crystal & symmetry & system & functional & remark & result & expt. \\
\hline
Sn2AgNi2Pd & Cmmm & (100) in-plane biaxial strain of +1.6% & PET-OMat-S (machine-learned potential) & - & lowest Γ-point phonon frequency excluding acoustic modes (imaginary reported as negative) 30.52 cm⁻¹ & - \\
RuIrW2 & Cmmm & - & PET-MAD-S 1.6 (machine-learned potential) & - & lowest Γ-point phonon frequency excluding acoustic modes (imaginary reported as negative) 68.85 cm⁻¹ & - \\
La2Br4ICl & Amm2 & strained +3.6% in shear between [010] and [100] & r²SCAN & - & lowest Γ-point phonon frequency excluding acoustic modes (imaginary reported as negative) 49.35 cm⁻¹; ε∞ (isotropic average) 3.943; n_avg (long-wavelength limit, mean over directions) 1.986 & - \\
RuTa5 & Cmmm & +3% [100] uniaxial strain & r²SCAN & - & lowest Γ-point phonon frequency excluding acoustic modes (imaginary reported as negative) 103.9 cm⁻¹ & - \\
Na2LiAs9 & C2/m & - & r²SCAN & - & lowest Γ-point phonon frequency excluding acoustic modes (imaginary reported as negative) -76.15 cm⁻¹ & - \\
Sn2C & Fm-3m & - & LDA & - & lowest Γ-point phonon frequency excluding acoustic modes (imaginary reported as negative) -156.8 cm⁻¹ & - \\
K2FrF3 & P-3m1 & +2.4% [0001] uniaxial strain & r²SCAN & - & lowest Γ-point phonon frequency excluding acoustic modes (imaginary reported as negative) 50.71 cm⁻¹; ε∞ (isotropic average) 2.171; n_avg (long-wavelength limit, mean over directions) 1.473; birefringence (ne − no) -0.032 & - \\
BaAu2As2 & P21/m & - & r²SCAN & - & lowest Γ-point phonon frequency excluding acoustic modes (imaginary reported as negative) 36.98 cm⁻¹ & - \\
PdHfGe & F-43m & - & AM05 & - & lowest Γ-point phonon frequency excluding acoustic modes (imaginary reported as negative) 172.0 cm⁻¹; ε∞ (isotropic average) 18.38; n_avg (long-wavelength limit, mean over directions) 4.287; birefringence (ne − no) 0.000 & - \\
Ti4Co3Cu & Pmmm & +3% shear strain between [100] and [010] & PET-OMat-S (machine-learned potential) & - & lowest Γ-point phonon frequency excluding acoustic modes (imaginary reported as negative) -30.09 cm⁻¹ & - \\
Sc2CuSn & F-43m & - & PET-MAD-S 1.6 (machine-learned potential) & - & lowest Γ-point phonon frequency excluding acoustic modes (imaginary reported as negative) 86.83 cm⁻¹ & - \\
Sr4S3Se & Pm-3m & - & PET-OMAD-S (machine-learned potential) & - & lowest Γ-point phonon frequency excluding acoustic modes (imaginary reported as negative) 73.09 cm⁻¹ & - \\
wurtzite ZnO & P63mc & +1.5% shear strain between [1-100] and [11-20] & HSE & - & lowest Γ-point phonon frequency excluding acoustic modes (imaginary reported as negative) 98.25 cm⁻¹ & - \\
MoW3S2Se6 & P3m1 & - & r²SCAN+D3(BJ) & - & lowest Γ-point phonon frequency excluding acoustic modes (imaginary reported as negative) 16.67 cm⁻¹ & - \\
GaPt2Mg & P4/mmm & - & r²SCAN & - & lowest Γ-point phonon frequency excluding acoustic modes (imaginary reported as negative) 75.24 cm⁻¹ & - \\
MoSi2-type Ti2Pd & I4/mmm & -4.5% biaxial strain in the (100) plane & HSE & - & lowest Γ-point phonon frequency excluding acoustic modes (imaginary reported as negative) 160.1 cm⁻¹ & - \\
Ru7Ti & Cmm2 & - & GGA-PBEsol & - & lowest Γ-point phonon frequency excluding acoustic modes (imaginary reported as negative) 122.9 cm⁻¹; dimensionless electron–phonon coupling λel-ph 0.693; average distance an electron travels between collisions at 300 K 3.565 nm & - \\
full-Heusler SnPd2Lu & - & strained +1.5% in shear between [001] and [110] & GGA-PBEsol & - & lowest Γ-point phonon frequency excluding acoustic modes (imaginary reported as negative) 74.53 cm⁻¹; dimensionless electron–phonon coupling λel-ph 0.774; average distance an electron travels between collisions at 300 K 3.993 nm & unstrained SnPd2Lu (Fm-3m): electron–phonon coupling constant = 0.58 (polycrystal, by McMillan's formula, inverted McMillan formula from Tc and the Debye temperature) \\
TlLaO3 & P63/mmc & in the unit cell of LaInO3 & r²SCAN & - & lowest Γ-point phonon frequency excluding acoustic modes (imaginary reported as negative) -46.50 cm⁻¹; ε∞ (isotropic average) 4.852; n_avg (long-wavelength limit, mean over directions) 2.203; birefringence (ne − no) -0.010 & - \\
Na3SH & Pm-3m & - & GGA-PBEsol & doubtful & lowest Γ-point phonon frequency excluding acoustic modes (imaginary reported as negative) 123.6 cm⁻¹ & - \\
NbHfLaO6 & P-31c & (0001) in-plane biaxial strain of +0.5% & r²SCAN+D3(BJ)-ATM & - & lowest Γ-point phonon frequency excluding acoustic modes (imaginary reported as negative) 66.77 cm⁻¹; ε∞ (isotropic average) 4.328; n_avg (long-wavelength limit, mean over directions) 2.080; birefringence (ne − no) -0.189 & - \\
Zn2Cd2SeS3 & C2 & in the unit cell of Mg2Zn2SeS3 & GGA-PBEsol & - & lowest Γ-point phonon frequency excluding acoustic modes (imaginary reported as negative) 53.03 cm⁻¹; ε∞ (isotropic average) 6.572; n_avg (long-wavelength limit, mean over directions) 2.563 & - \\
NbLaBa2O6 & C2/m & +2% [010] uniaxial strain & GGA-PBEsol & - & lowest Γ-point phonon frequency excluding acoustic modes (imaginary reported as negative) 45.53 cm⁻¹; ε∞ (isotropic average) 4.927; n_avg (long-wavelength limit, mean over directions) 2.220 & - \\
GeSi4C5 & I-4m2 & - & GGA-PBEsol & - & lowest Γ-point phonon frequency excluding acoustic modes (imaginary reported as negative) 182.7 cm⁻¹; ε∞ (isotropic average) 7.253; average κL at 300 K 192.0 W/(m·K); 300 K lattice thermal conductivity (LTC) transverse to the c axis 232.5 W/(m·K); orientation-averaged phonon thermal conductivity at 300 K for isotopically pure material 245.2 W/(m·K); n_avg (long-wavelength limit, mean over directions) 2.693 & - \\